{"formula": "NaSbO(O2)", "sg": "C2/m", "xc": "r2SCAN", "average volume per atom [Å^3/atom]": 16, "measured": "NaSbO(O2) (R-3): volume = 12.92 Å³/atom (diffraction)"}
{"formula": "CuS2", "sg": "C2/m", "xc": "r2SCAN", "mass density [g cm⁻³]": 4.24, "E_compound − E_competing phases [meV atom⁻¹]": 28, "E_coh [eV atom⁻¹]": 3.43, "density of states at the Fermi energy [per eV per atom]": 0.43, "measured": "CuS2 (pyrite type, Pa-3): density = 4.24 g/cm³"}
{"formula": "BeC2", "sg": "P6/mmm", "xc": "r2SCAN", "magnetic moment [Bohr magnetons per atom]": 0.0}
{"formula": "CsMgF3", "sg": "Pm-3m", "xc": "r2SCAN", "mass density [g cm⁻³]": 4.82, "E_compound − E_competing phases [meV atom⁻¹]": 48, "E_coh [eV atom⁻¹]": 4.46}
{"formula": "Sr4Ni2O7", "sg": "C2/m", "xc": "r2SCAN", "remark": "the magnetic order is undecided", "maximum magnetic moment on an individual atom [μ_B]": 0.93, "saturation magnetization [T]": 0.13, "magnitude of the spin polarisation of the Fermi-level density of states [%]": 6, "FM stabilisation energy against the most favourable competing order [meV per magnetic atom]": 0.0}
{"formula": "K4BN2Cl", "sg": "Pm", "xc": "r2SCAN", "magnetic moment [Bohr magnetons per atom]": 0.0}
{"formula": "LaTi3O6", "sg": "C2/c", "xc": "r2SCAN+U", "magnetic moment [Bohr magnetons per atom]": 0.0}
{"formula": "CsBO2", "sg": "I4/mcm", "case": "(112) surface", "xc": "r2SCAN", "surface energy [J m⁻²]": 0.2}
{"formula": "AgAu6Zn2Al", "sg": "P4/mmm", "xc": "r2SCAN+rVV10", "mass density [g cm⁻³]": 14.86, "E_compound − E_competing phases [meV atom⁻¹]": 14, "E_coh [eV atom⁻¹]": 3.51, "density of states at the Fermi energy [per eV per atom]": 0.25}
{"formula": "Al2Te2S", "sg": "Cc", "xc": "r2SCAN+rVV10", "mass density [g cm⁻³]": 3.84, "E_compound − E_competing phases [meV atom⁻¹]": 22, "E_coh [eV atom⁻¹]": 3.87}
{"formula": "Cs2FeVSe4", "sg": "P4222", "case": "(101) surface", "xc": "r2SCAN+rVV10", "remark": "may be polar", "surface energy [J m⁻²]": 0.5}
{"formula": "Li2La2Ge3", "sg": "Cmcm", "xc": "HSE06", "computed bandgap [eV]": 0.0}
{"formula": "PdTiO3", "sg": "R-3", "xc": "r2SCAN+U", "E_form [eV atom⁻¹]": -2.0}
{"formula": "CuMgAlTe3", "sg": "P3m1", "xc": "r2SCAN+rVV10", "average volume per atom [Å^3/atom]": 27}
{"formula": "FeCo2Rh3", "sg": "Cmmm", "xc": "r2SCAN", "maximum magnetic moment on an individual atom [μ_B]": 3.40, "saturation magnetization [T]": 1.61, "magnitude of the spin polarisation of the Fermi-level density of states [%]": 75, "FM stabilisation energy against the most favourable competing order [meV per magnetic atom]": 117}
{"formula": "KNbTe2", "sg": "R-3m", "xc": "r2SCAN", "remark": "the magnetic order is undecided", "magnetic moment [Bohr magnetons per atom]": 0.0}
{"formula": "Hf6AlP2", "sg": "P-62m", "xc": "r2SCAN+rVV10", "E_form [eV atom⁻¹]": -0.8}
{"formula": "NaCdAs", "sg": "P4/nmm", "xc": "r2SCAN", "E_form [eV atom⁻¹]": -0.5}
{"formula": "CoZn", "sg": "Pnma", "case": "(100) surface", "xc": "PBEsol", "surface energy [J m⁻²]": 1.7}
{"formula": "ZrNbMn3Al", "sg": "P63mc", "xc": "r2SCAN", "modulus of rigidity [GPa]": 86, "Young's modulus [GPa]": 199}
{"formula": "Ta2SbO7", "sg": "Pna21", "xc": "r2SCAN+rVV10", "average volume per atom [Å^3/atom]": 12}
{"formula": "Cs2SrAu2Bi2", "sg": "I41/amd", "case": "(001) surface", "xc": "r2SCAN+rVV10", "surface energy [J m⁻²]": 0.3}
{"formula": "LiBSe2O8", "sg": "P-4", "case": "(001) surface", "xc": "r2SCAN", "surface energy [J m⁻²]": 0.5}
{"formula": "BiFeO4", "sg": "I41md", "xc": "HSE06", "computed bandgap [eV]": 1.1}